{"formula": "Sr2BiVO6", "sg": "Cmc21, #36", "xc": "r²SCAN", "electronic permittivity by r2SCAN": 3.64}
{"formula": "ZrCuGeAs", "sg": "P4/nmm, #129", "xc": "PBEsol", "phonon-limited resistivity at 300 K [μΩ cm]": 17.4}
{"formula": "KBeAs", "sg": "P63/mmc", "xc": "HSE06", "calculated band gap [eV]": 1.71}
{"formula": "TlIn2Bi2", "sg": "P-3m1, #164", "xc": "linear response in PBEsol", "electron-phonon coupling λ": 0.77}
{"formula": "Mg7H12F2", "sg": "Cm, #8", "xc": "an optimally tuned hybrid (PBE-based)", "calculated excess of the least direct gap over the band gap, by the optimally tuned hybrid [eV]": 0.13, "tuned share of exact exchange at short range [%]": 46.8, "spread of the Wannier function that it's tuned on [Å²]": 1.23}
{"formula": "Cs3AgGe4", "sg": "P-4m2, #115", "xc": "r²SCAN", "net moment [μB/atom]": 0.00}
{"formula": "CdS", "sg": "Pm-3n, #223", "xc": "r2SCAN, averaged at 300 K", "mean hole mass [mₑ]": 0.78, "observed": "CdS (P63mc): hole mass 0.8 m_e (density-of-states)"}
{"formula": "Cd4AsSe2Cl", "sg": "Pm, #6", "xc": "r2SCAN+rVV10", "hole mass in the heaviest direction [mₑ]": 9.89, "holes' distance to the next band at their edge [eV]": 0.07, "electrons' least distance to the next band, among the states near their edge [eV]": 1.53, "holes' least distance to the next band, among the states near their edge [eV]": 0.01, "distance from the electrons' edge to the other spin's [eV]": 0.00, "distance from the holes' edge to the other spin's [eV]": 0.00}
{"formula": "Mn2TiGa", "sg": "Fm-3m", "xc": "r²SCAN", "energy of formation [eV/atom]": -0.27}
{"formula": "RbWOCl5", "sg": "P1, #1", "xc": "r2SCAN+rVV10", "density [g/cm³]": 3.81, "energy above competing phases [meV/atom]": 10, "cohesive energy [eV/atom]": 3.97}
{"formula": "Pb(HCO2)(OH)", "sg": "P-1", "xc": "HSE06", "calculated band gap [eV]": 4.70}
{"formula": "KAlBr4", "sg": "I41/a, #88", "xc": "r2SCAN+rVV10", "density [g/cm³]": 3.28, "energy above competing phases [meV/atom]": 20, "cohesive energy [eV/atom]": 3.32}
{"formula": "cinnabar (HgS)", "case": "carriers: electrons", "xc": "derived from a calculation of masses (PBEsol's bands fitted to HSE06's, with spin-orbit coupling)", "limited density-of-states mass of the electrons in HSE06 [mₑ]": 0.54}
{"formula": "NaMgBO3", "sg": "P213, #198", "xc": "r²SCAN", "static permittivity": 5.8}
{"formula": "Sc2PbTe", "sg": "P-6m2, #187", "xc": "phonons alone in r2SCAN, at 300 K", "mean free path of electrons at 300 K [nm]": 10.9}
{"formula": "SbAs", "sg": "P63mc, #186", "xc": "r²SCAN", "electronic permittivity by r2SCAN": 8.66, "observed": "SbAs (alloy, R3m): electronic permittivity 41.6 (Drude fit to room-temperature infrared reflectivity)"}
{"formula": "LiPtIn2", "sg": "Fm-3m", "xc": "r²SCAN", "share of sunlight that a flat surface absorbs [%]": 35, "plasmonic quality −ε1/ε2 at 633 nm": 0.00, "reflectance at 633 nm [%]": 38, "transmittance of daylight through a film 10 nm thick [%]": 32, "contrast of the reflectance between polarisations at 633 nm [points]": 0, "ratio of the second-greatest to the greatest of the three principal plasma energies": 1}
{"formula": "CuRhO2", "sg": "P63/mmc, #194", "case": "temperature: 300", "xc": "PBEsol", "lattice thermal conductivity in its best direction at 300 K by the Boltzmann equation in PBEsol [W/(m K)]": 69.60, "mean lattice thermal conductivity with one isotope of each element at 300 K by the Boltzmann equation in PBEsol [W/(m K)]": 72.01, "share of the heat-carrying phonons' scattering that is by four-phonon collisions at 300 K by the Boltzmann equation in PBEsol [%]": 15, "free path beyond which half of the heat is carried at 300 K by the Boltzmann equation in PBEsol [nm]": 89.9}
{"formula": "ZrVGa", "sg": "Cmcm, #63", "xc": "r²SCAN", "net moment [μB/atom]": 0.00}
{"formula": "LiCo2AlO4", "sg": "Pc, #7", "xc": "r2SCAN+U", "calculated band gap [eV]": 2.82}
{"formula": "R-Nb2O5", "xc": "r2SCAN+rVV10", "energy of formation [eV/atom]": -2.90, "observed": "Nb2O5 (phase not stated): formation enthalpy -455.2 kcal/mol (298 K, combustion calorimetry)"}
{"formula": "PdTe3Se2", "sg": "P-3m1, #164", "xc": "r2SCAN+rVV10, for the best-conducting or the mean polarisation", "remark": "above a zero of ε1 at 0.49 eV that is too damped to count", "energy of the lowest plasmon for the best-conducting or the mean polarisation [eV]": 5.70}
{"formula": "MgPtSi", "sg": "Pnma, #62", "xc": "r²SCAN", "density [g/cm³]": 8.56, "energy above competing phases [meV/atom]": 2, "cohesive energy [eV/atom]": 4.79, "states at Fermi level [per eV per atom]": 0.27}
{"formula": "ScZrTiAl3", "sg": "R-3m, #166", "xc": "r²SCAN", "largest atomic moment [μB]": 0.78, "magnetisation [T]": 0.15, "size of the spin polarisation at Fermi level [%]": 12}
{"formula": "TiReTc2", "sg": "Fm-3m, #225", "xc": "PBEsol with the coupling to phonons", "Sommerfeld coefficient γ [mJ/(mol K²)]": 12.46}
{"formula": "YNi4As2", "sg": "P42/mnm, #136", "xc": "r2SCAN+rVV10, from the Fermi surface", "mean plasma frequency [eV]": 2.81}
{"formula": "Zn2GaPS2", "sg": "Imm2", "xc": "HSE06", "calculated band gap [eV]": 3.10}
{"formula": "AuGa2", "sg": "Fm-3m, #225", "xc": "r²SCAN", "transmittance of daylight through a film 10 nm thick [%]": 16, "contrast of the reflectance between polarisations at 633 nm [points]": 0, "ratio of the second-greatest to the greatest of the three principal plasma energies": 1}
{"formula": "LaSc3Al4", "sg": "P4/mmm, #123", "xc": "r²SCAN", "energy of formation [eV/atom]": -0.44}
{"formula": "CsLuO2", "sg": "P63mc, #186", "xc": "r²SCAN", "density [g/cm³]": 7.95, "cohesive energy [eV/atom]": 5.50, "observed": "CsLuO2 (phase not stated): density 7.8 g/cm³"}
{"formula": "LiBeN", "sg": "P4/nmm, #129", "xc": "rev-vdW-DF2", "energy of formation [eV/atom]": -0.96}
{"formula": "Nb2BP", "sg": "P63/mmc, #194", "xc": "PBE", "density [g/cm³]": 6.65, "energy above competing phases [meV/atom]": 48, "cohesive energy [eV/atom]": 6.80, "states at Fermi level [per eV per atom]": 0.30}